Compound & Symmetry & System & Method & Remark & Volume per atom [Å³ per atom] & experiment \\
\hline
Co2 W1 & Immm & - & SevenNet-0 (machine-learned potential) & - & 12.3 & - \\
C2 Cu2 N2 O1 S1 & Pm & - & rVV10 & - & 16.1 & - \\
SnSiGe2 & Pm & - & GFN1-xTB (tight binding) & - & 25.6 & - \\
CsTlTe & P3m1 & - & DFT-PBEsol & - & 43.7 & - \\
Cd2 Na2 S1 Se2 & C2/m & - & DFT-PBEsol & - & 26.2 & - \\
Al2 Se4 Zn1 & P-42m & uniaxially strained by +1.5% along [110] & DFT-r2SCAN & - & 24.1 & unstrained Al2 Se4 Zn1 (I-4): volume = 23.58 Å³/atom (diffraction) \\
Rh5 Sn1 & Cmmm & - & PET-OMAD-S (machine-learned potential) & - & 14.4 & - \\
Hf2 W3 & R-3m & - & DFT (LDA) & - & 16.9 & - \\
Al2 Ge3 Hf4 Si1 & Cm & - & PET-OMAD-S (machine-learned potential) & - & 17.2 & - \\
Cu1 Sc1 Se2 & I-42d & - & r²SCAN+SOC & - & 24.2 & - \\
Ba1 Br1 Cl1 H1 & Pm & - & TM & - & 26.3 & - \\
NbV2Ga3 & C2/m & - & DFT (LDA) & - & 14.0 & - \\
Mn1 Pt1 Ta1 Ti1 & F-43m & - & DFT-PBEsol & - & 14.8 & - \\
brownmillerite-type Sr$_{2}$In$_{2}$O$_{5}$ & - & uniaxially strained by -1% along [001] & DFT-PBEsol & - & 15.4 & unstrained Sr2In2O5 (Ima2): volume = 15.46 Å³/atom (diffraction) \\
beta-Ga$_{2}$O$_{3}$ & C2/m & uniaxially strained by -0.8% along [100] & GFN1-xTB (tight binding) & - & 11.2 & unstrained Ga2O3 (C2/m): volume = 10.44 Å³/atom (273 K, diffraction) \\
Mo1 Ta10 V1 & I4/mmm & - & DFT-r2SCAN & - & 17.4 & - \\
Ba4Zn & I4/mmm & - & AM05 & - & 41.8 & - \\
Hf2 Rh1 Zr1 & P4/mmm & uniaxially strained by -1.6% along [110] & DFT-PBEsol & - & 19.1 & - \\
ScAsO4 & I41/a & - & r²SCANh & - & 10.2 & - \\
Pt2 S2 Te4 Zr1 & P3m1 & (0001) biaxial strain, ε = +2.25% & r²SCAN+rVV10 & - & 24.6 & - \\
Ga1 In1 N4 Sc2 & Amm2 & uniaxially strained by -3.6% along [100] & PET-OMat-S (machine-learned potential) & - & 14.1 & - \\
As7 Ga6 In1 & I-4m2 & - & GFN1-xTB (tight binding) & - & 24.2 & - \\
Ag1 Se2 Y1 & P-42$_{1}$m & - & DFT-PBEsol & - & 23.5 & - \\
S1 Sc4 Se4 Te1 & C2/m & - & mBEEF & - & 25.7 & - \\
Ca1 F6 Sr2 & Immm & - & DFT-r2SCAN & - & 15.2 & - \\
L12 Pt3Ag & Pm-3m & - & DFT-PBEsol & - & 15.3 & volume = 14.83 Å³/atom (diffraction) \\
Al1 Ga3 In1 N5 & R3m & (0001) biaxial strain, ε = +1.6% & PET-OMat-S (machine-learned potential) & - & 12.7 & - \\
Nb1 W3 & Immm & under 6 GPa pressure & r²SCAN+SOC & - & 16.0 & - \\
Cs2 F5 O1 P1 & I4mm & - & SevenNet-l3i5 (machine-learned potential) & - & 20.5 & - \\
Si1 Ti2 & P6$_{3}$/mmc & - & DFT-HSE06 & - & 14.8 & - \\
CH$_{4}$ & I-43m & under 1.5 GPa pressure & r²SCAN+D4 & doubtful: the pseudopotential, basis or grid may have caused an error & 7.5 & - \\
B2 C2 Ca1 & I4/mcm & - & DFT-r2SCAN & - & 10.6 & - \\